RuNiAl₂ in P4/mmm, #123, -1.5% uniaxial strain along [100] | PBEsol | average volume per atom 12.4 Å3/atom
BiSeBr in Pnma, #62 | HSE06@PBE | theoretical band gap Eg 2.05 eV; vs experimental value: optical gap = 1.5 eV (light polarised E parallel to c)
Ga2NAs in P3m1 | PBEsol | density of states within about 0.2 eV of the Fermi energy 0.125 states/eV per atom
ordered Ta₀.₅Nb₀.₅C in P6̄m2, #187 | optB88-vdW (remark: without LO-TO splitting) | ω_max(Γ) 672 cm⁻¹
CsKSn₂Cl₆ in P4/mmm, #123 | PBEsol | electron effective mass m* 0.14 m0
Na₂Ti₂VO₇ in P2₁/m, #11 | PBE+U | lattice constant a 8.527 angstrom | lattice parameter b 3.839 angstrom | lattice parameter c 9.258 angstrom | interaxial angle β in the conventional cell 100.5 °
CsCu₂Cl₃ in Cmcm, #63 | AM05 (remark: doubtful: it relaxed to a cell whose proportions differ from the given one's by over 8%) | theoretical band gap Eg 2.01 eV; vs experimental value: CsCu2Cl3 (Cmcm): optical gap = 4.33 eV (film, 90 K, optical absorption)
HfNBr, sheet | HSE06@PBE | theoretical band gap Eg 3.32 eV
Hg₂PI in R3m, #160 | SevenNet-l3i5 (machine-learned potential) (remark: doubtful: it relaxed to a cell whose proportions differ from the given one's by over 8%) | average volume per atom 35.3 Å3/atom
CdHgBr4 in P-4m2, -1% biaxial strain in the (001) plane | PBE+D3(BJ) | average electronic part of the relative permittivity 4.296 | n∞ (orientational average) 2.073
ordered Ga₀.₈Al₀.₂N in Cm, #8 | PBE | directional harmonic mean hole mass ⟨1/mh*⟩⁻¹ 0.411 m0
ordered W₀.₂₅Mo₀.₇₅S₂ in Imm2, #44 | LDA | ΔHf -1.14 eV/atom
Ag₉In₅ in P3m1, #156 | PBEsol | average volume per atom 19.6 Å3/atom
YAg2 in P6/mmm, on the lattice of YGa2 | LDA | density of states within about 0.2 eV of the Fermi energy 0.677 states/eV per atom | mean Fermi velocity ⟨vF⟩ 5.079 10⁵ m/s
Ta₂Si in I4/mcm, #140 | PBEsol | ρλ figure of merit for c-axis transport 16.30 10⁻¹⁶ Ω m²
Ag₂PtNi in P3m1, #156 | PBE | average volume per atom 15.6 Å3/atom